DFT results

formula & space group & case & method & remark & result & lab value \\
\hline
CrRuP & #62 & at p = 5 GPa & MACE-MPA-0 (machine-learned potential) & doubtful: it relaxed to a cell whose proportions differ from the given one's by over 8% & average volume per atom 12.4 Å3/atom & - \\
K$_2$Te$_5$ & #12 & - & r2SCAN & - & average volume per atom 38.0 Å3/atom & - \\
tetragonal Ge$_4$IrNi$_4$PdSi$_2$ & I4mm & - & r2SCAN & - & average volume per atom 13.8 Å3/atom & - \\
AgNi$_2$IO$_6$ & #146 & ε$_{biax}$ = -1% in the (0001) plane & HSE06 & not the ground state & strain along the (0001) plane normal 0.861 % & - \\
Mn$_4$FeNi$_3$ & #47 & +1% uniaxial strain parallel to [010] & PBEsol & - & density of states within about 0.2 eV of the Fermi energy 0.936 states/eV per atom; degree of spin polarisation around E$_F$ 3.89 %; largest local spin magnetic moment μ$_{spin}$ 3.405 μB; strain energy 0.622 meV atom⁻¹; uniaxial stress (tension positive) 1.780 GPa & - \\
NpCuNO & #129 & - & MACE-MPA-0 (machine-learned potential) & without LO-TO splitting & highest Γ-point phonon frequency 527 cm^-1 & - \\
AlB$_3$N$_2$As$_2$ & #25 & - & HSE06+D3 & - & calculated band gap 0.29 eV & - \\
Mn4CoPtNi4 & P4/m & - & LDA & not the ground state & magnetic moment per atom 1.45 μ_B/atom & - \\
ZnSe & R3m & +1.5% biaxial strain in the (0001) plane, other dimensions held & r2SCAN & - & CBM effective mass 0.12 m_e & unstrained ZnSe (F-43m): electron mass = 0.16 m_e (298 K, density-of-states) \\
Pb2Y2ZnW2O12 & R-3 & - & PBEsol & - & hole effective mass m$_h$* harmonically averaged over directions 0.954 m_e & - \\
C$_2$H$_8$N$_2$ & #14 & at p = 4 GPa & HSE06+BSE & - & electron–hole binding energy of the lowest direct excitonic state 0.699 eV; optical gap (lowest bright exciton) 5.537 eV; index of refraction n at a wavelength of 589 nm accounting for electron-hole attraction 1.754 & - \\
Mo$_3$Rh$_2$Ni & #187 & - & PET-OMat-S (machine-learned potential) & - & lowest zone-center optical phonon frequency (negative if imaginary) 69.11 cm^-1 & - \\
WC-type ZrSe & - & - & r2SCAN & - & density of states within about 0.2 eV of the Fermi energy 0.091 states/eV per atom; G$_{VRH}$ 78.15 GPa; modulus of elasticity (Hill average) 194.3 GPa; C$_{11}$ 187.3 GPa; C$_{12}$ 79.15 GPa; C$_{13}$ 91.30 GPa & - \\
PtNi$_2$Cu$_3$ & #38 & - & r2SCAN & - & density of states within about 0.2 eV of the Fermi energy 0.655 states/eV per atom & - \\
BaSr$_2$AlO$_4$F & #140 & -2.4% biaxial strain parallel to (110), zero out-of-plane strain & r2SCAN & - & CBM effective mass 1.11 m_e & - \\
Sr$_4$Zn$_3$Si & #25 & - & LDA & doubtful: it includes the strain energy of another functional's geometry & formation energy from the elements -0.20 eV atom⁻¹ & - \\
C$_{12}$H$_{14}$Cl$_4$N$_4$O$_2$Pt & #2 & at p = 4.5 GPa & rVV10 & - & average volume per atom 9.4 Å3/atom & C12H14Cl4N4O2Pt (P-1) at ambient pressure: volume = 11.25 Å³/atom (173 K, diffraction) \\
Au3InBi & P3m1 & +1% biaxial strain in the (0001) plane & OFR2 & - & average volume per atom 22.7 Å3/atom & - \\
Cu$_3$AgIn$_5$ & #119 & - & r2SCAN & - & unit-cell parameter a 4.417 Å; unit-cell edge length c 18.64 Å; crystal density 7.966 g/cm3; mean distance to the closest neighbouring atom 2.676 Å; minimum first-shell distance around Ag 2.689 Å; maximum first-shell Ag–neighbour separation r$_{max}$ 3.123 Å & - \\
TaRu$_7$ & #225 & - & r2SCAN & - & average volume per atom 14.1 Å3/atom & - \\
Ti2Ir4Ni2B & I4/mmm & - & r2SCAN & - & lowest zone-center optical phonon frequency (negative if imaginary) 74.56 cm^-1 & - \\
ramsdellite TiO$_2$ & #62 & ε$_{biax}$ = +1% in the (100) plane & r2SCAN & - & calculated minimum direct band gap 3.036 eV & unstrained TiO2 (anatase, I41/amd): smallest direct gap = 3.5 eV \\
TiPt$_3$S$_3$Te$_4$Se & #8 & ε$_{biax}$ = +0.8% in the (100) plane & r2SCAN+D3(BJ) & - & unit-cell parameter a 23.34 Å; length of lattice vector b 3.774 Å; unit-cell edge length c 6.371 Å; crystal density 7.929 g/cm3; mean distance to the closest neighbouring atom 2.502 Å; minimum first-shell distance around S 2.362 Å & - \\
MgGa$_2$Se$_2$S$_2$ & #5 & at the lattice parameters of MgAl$_2$Se$_2$S$_2$ & r2SCAN & - & Debye temperature (elastic) 278.4 K & - \\